Calculated properties

Compound  Symmetry  Case  Functional  Remark  Result  experimental value
NiAs-type CrTe  P63/mmc  -  LDA (VWN)  -  density of states within about 0.2 eV of the Fermi level 0.667 states/eV per atom; spin polarisation near the Fermi level 37.38 %; largest spin moment on one atom 3.492 μB  ordered moment 2.45 μB (NiAs type, for Cr)
tetragonal ordered Ta<sub>0.5</sub>Nb<sub>0.5</sub>Ru  I4/mmm, no. 139  at p = 5 GPa  PBE  -  density of states within about 0.2 eV of the Fermi level 1.075 states/eV per atom; mean Fermi velocity 4.151 10⁵ m/s  -
trigonal CoAg  P3m1, no. 156  under biaxial strain of -1.5% in the (0001) plane  optB88-vdW  -  density of states within about 0.2 eV of the Fermi level 0.594 states/eV per atom; mean Fermi velocity 4.705 10⁵ m/s; spin polarisation near the Fermi level -49.38 %; largest spin moment on one atom 1.657 μB  -
C2Si3  Cm  -  PBEsol  -  density of states within about 0.2 eV of the Fermi level 0.129 states/eV per atom  -
trigonal Si<sub>2</sub>CGe  P3m1, no. 156  under biaxial strain of +2% in the (10-10) plane  LDA  -  density of states within about 0.2 eV of the Fermi level 0.242 states/eV per atom; energy relative to the unstrained cell 8.582 meV/atom; mean in-plane stress, positive in tension 4.678 GPa  -
trigonal Ru<sub>2</sub>Ni  P-3m1, no. 164  -  WC  -  density of states within about 0.2 eV of the Fermi level 1.425 states/eV per atom; mean Fermi velocity 3.620 10⁵ m/s  -
monoclinic ordered PdSi<sub>0.25</sub>Ge<sub>0.75</sub>  Pm, no. 6  -  TPSS  -  density of states within about 0.2 eV of the Fermi level 0.254 states/eV per atom  -
MoTe2  -  sheet, +2% uniaxial strain in its plane, at right angles to a shortest lattice vector, other dimensions held  PBEsol  doubtful  density of states within about 0.2 eV of the Fermi level 0.234 states/eV per atom  -
trigonal MoTiC<sub>2</sub>  P3m1, no. 156  -  LDA  -  density of states within about 0.2 eV of the Fermi level 0.513 states/eV per atom  -
hexagonal ordered Cd<sub>0.5</sub>Zn<sub>0.5</sub>O  P-6m2, no. 187  -  PBE  -  density of states within about 0.2 eV of the Fermi level 0.020 states/eV per atom  -
trigonal MnCuTe<sub>2</sub>  P-3m1, no. 164  cell parameters taken from MnFeTe<sub>2</sub>  PBEsol  -  density of states within about 0.2 eV of the Fermi level 0.785 states/eV per atom; mean Fermi velocity 3.644 10⁵ m/s; spin polarisation near the Fermi level -31.26 %; largest spin moment on one atom 2.784 μB  -
monoclinic ordered Co<sub>2</sub>Hf<sub>0.5</sub>Zr<sub>0.5</sub>Si<sub>2</sub>  C2/m, no. 12  under biaxial strain of +2% in the (010) plane  PBEsol  -  density of states within about 0.2 eV of the Fermi level 0.505 states/eV per atom; energy relative to the unstrained cell 11.37 meV/atom; mean in-plane stress, positive in tension 6.767 GPa  -
trigonal ZrTaAlC  P-3m1, no. 164  cell parameters taken from TiTaAlC  PBE  -  density of states within about 0.2 eV of the Fermi level 0.344 states/eV per atom  -
GeNbO4  R-3m  -  SCAN  -  density of states within about 0.2 eV of the Fermi level 0.264 states/eV per atom  -
PtNiSi2  Pmc21  on the lattice of PtPdSi2  r2SCAN  -  density of states within about 0.2 eV of the Fermi level 0.289 states/eV per atom  -
MoO2  Pnnm  on the lattice of MnO2  rev-vdW-DF2  -  density of states within about 0.2 eV of the Fermi level 0.604 states/eV per atom  -
tetragonal TaMoC<sub>2</sub>  P4/mmm, no. 123  uniaxial strain ε = +2% along [110]  LDA  -  density of states within about 0.2 eV of the Fermi level 0.475 states/eV per atom  -
tetragonal TiCo<sub>2</sub>Al  P4/mmm, no. 123  -  PBE  -  density of states within about 0.2 eV of the Fermi level 0.515 states/eV per atom; mean Fermi velocity 3.122 10⁵ m/s; spin polarisation near the Fermi level 53.32 %; largest spin moment on one atom 0.643 μB  TiCo2Al (Fm-3m): ordered moment 0.35 μB (for Co)
orthorhombic W<sub>2</sub>CoPt  Pmm2, no. 25  at p = 4 GPa  r2SCAN  -  density of states within about 0.2 eV of the Fermi level 0.515 states/eV per atom; mean Fermi velocity 4.934 10⁵ m/s  -
tetragonal La<sub>2</sub>RuAlO<sub>6</sub>  P4/mmm, no. 123  -  PBEsol  -  density of states within about 0.2 eV of the Fermi level 0.279 states/eV per atom; spin polarisation near the Fermi level 3.26 %  -
orthorhombic ordered Sn<sub>0.125</sub>Ge<sub>0.875</sub>  Amm2, no. 38  uniaxial strain ε = -2% along [100]  PBEsol  -  density of states within about 0.2 eV of the Fermi level 0.056 states/eV per atom; energy relative to the unstrained cell 2.924 meV/atom; uniaxial stress, positive in tension -1.893 GPa  -
La2VRuO6  P4/mmm  -  LDA  not the ground state; doubtful  density of states within about 0.2 eV of the Fermi level 0.511 states/eV per atom  -
Ti3Co3Ge2Si  P-6  -  PBEsol  -  density of states within about 0.2 eV of the Fermi level 0.775 states/eV per atom  -
tetragonal ThGeSe  I4/mmm, no. 139  uniaxial strain ε = +1.2% along [100]  r2SCAN  doubtful  density of states within about 0.2 eV of the Fermi level 0.143 states/eV per atom  -